formula; symmetry; case; functional; remark; result; expt.
CuAl; P-6m2; -; DFT-LDA; -; "N(E) within ~0.2 eV of EF 0.222 states/eV per atom; average Fermi velocity 8.667 10⁵ m/s"; -
ordered ZnS₀.₅Se₀.₅; Pmn2₁, orthorhombic; -; PBE+D3(BJ); -; cell volume per atom 21.0 Å³/atom; -
MgTiO3; R-3; on the lattice of MgSiO3; r2SCAN meta-GGA; -; bulk modulus B0 337 GPa; MgTiO3 (R-3): bulk modulus = 161 GPa (single crystal, high-pressure single-crystal X-ray diffraction)
Co₃Ge₂RuSi₂; Cm, monoclinic; -1% biaxial strain parallel to (001); optB86b-vdW; -; N(E) within ~0.2 eV of EF 0.572 states/eV per atom; -
Ni2AgCu3; Pm; -; r2SCAN+rVV10; -; N(E) within ~0.2 eV of EF 0.591 states/eV per atom; -
O₃Sn₂; P2₁/c, monoclinic; -; r2SCAN meta-GGA; -; average distance from the Sn site to the atoms in its nearest-neighbour shell 2.133 Å; -
rock-salt ClTl; Fm-3m, cubic; -; GGA-PBE; without LO-TO splitting; highest optical phonon frequency at Γ 64 1/cm; ClTl (Pm-3m): zone-centre TO phonon = 63 cm⁻¹ (infrared reflectivity oscillator fit)
S₂SnTe₂W; Imm2, orthorhombic; -; LAK; -; cell volume per atom 30.5 Å³/atom; -
Al₂CaHfO₆; P4/mmm, tetragonal; in the SrAl₂HfO₆ lattice; HSE06@PBE; -; calculated band gap Eg 3.92 eV; -
Si₂TaW; R-3m, rhombohedral; -; GGA-PBE; -; cell volume per atom 16.5 Å³/atom; -
CeGa₂; P6/mmm, hexagonal; -; rSCAN; -; "average Fermi velocity 1.071 10⁵ m/s; largest atomic spin magnetic moment 0.534 μB"; -
ordered InTe₀.₅Se₀.₅; Cm, monoclinic; shear strain of +2.25% between the [001] and [010] directions; DFT-LDA; doubtful: the gap is so narrow that the bands may be crossed or inverted; calculated Eg (direct) 0.108 eV; -
Cu₄Ni₃; I4/mmm, tetragonal; -; r2SCAN meta-GGA; -; net spin moment 0.16 μB per atom; -
L12 AgPt₃; -; -; GGA-PBEsol; -; "lattice parameter a 3.938 Å; volumetric mass density 18.85 g/cm^3; mean nearest-neighbour (NN) spacing 2.785 Å"; a = 3.88 Å (γ, L1_2 (AuCu3 type), composition approximate)
ordered Hf₀.₇₅Zr₀.₂₅O₂; P2/m, monoclinic; -; r2SCAN meta-GGA; -; ΔEf -3.85 eV atom⁻¹; -
GeIn₂Lu; P4/mmm, tetragonal; -; PW91; -; "N(E) within ~0.2 eV of EF 0.403 states/eV per atom; average Fermi velocity 7.509 10⁵ m/s; GH 22.79 GPa; Hill-averaged Young's modulus 60.78 GPa; single-crystal elastic constant C11 93.59 GPa; single-crystal elastic constant C12 46.46 GPa"; -
GeSi2; Cm; +1.5% biaxial strain in the (001) plane, other dimensions held; GFN1-xTB (tight binding); -; "elastic strain energy 5.581 meV per atom; mean in-plane normal stress in the tension-positive convention 2.517 GPa"; -
BaWO3; Pm-3m; -; r2SCAN meta-GGA; -; "Poisson's ratio (Voigt–Reuss–Hill average) 0.291; polycrystalline longitudinal sound velocity 6.059 km/s; aggregate shear-wave velocity VS 3.291 km/s; ΘD (elastic) 461.5 K"; -
ordered CdS₀.₇₅Se₀.₂₅; P3m1, trigonal; -; GGA-PBE; -; cell volume per atom 27.1 Å³/atom; -
Al₂LaO₆Y; P4/mmm, tetragonal; shear strain of +0.75% between the [110] and [001] directions; GGA-PBEsol; -; harmonic mean of the directional hole effective masses 0.813 m_e; -
SnGeSSe; P21/m; -0.5% biaxial strain in the (001) plane; rev-vdW-DF2; -; cell volume per atom 23.9 Å³/atom; -
hexagonal CW; P-6m2, hexagonal; -0.5% biaxial strain parallel to (0001); r2SCAN meta-GGA; -; "N(E) within ~0.2 eV of EF 0.127 states/eV per atom; elastic strain energy 1.525 meV per atom; mean in-plane normal stress in the tension-positive convention -4.678 GPa"; -
W; Im-3m; -; DFT-LDA; -; average Fermi velocity 8.312 10⁵ m/s; -
MgZn4O5; I-4m2; -0.75% uniaxial strain along [001]; GGA-PBEsol; -; elastic strain energy 0.156 meV per atom; -